V in Im-3m, -1% biaxial strain in the (001) plane | PBE | density of states within about 0.2 eV of the Fermi energy: 1.780 states/eV per atom | avg. Fermi velocity v_F: 3.916 10⁵ m/s | direction-averaged Drude plasma frequency: 8.117 eV | ħω_p,ab: 8.159 eV | unscreened plasma frequency along c: 8.033 eV | mean ρ_0 × λ over crystal directions: 3.467 10⁻¹⁶ Ω m²; vs measured: unstrained V (Im-3m): plasma energy = 5.16 eV (Drude fit by eye to infrared optical constants), plasma energy = 5.29 eV (from infrared Drude fit, optical), plasma energy = 4.9 eV (295 K, Drude fit)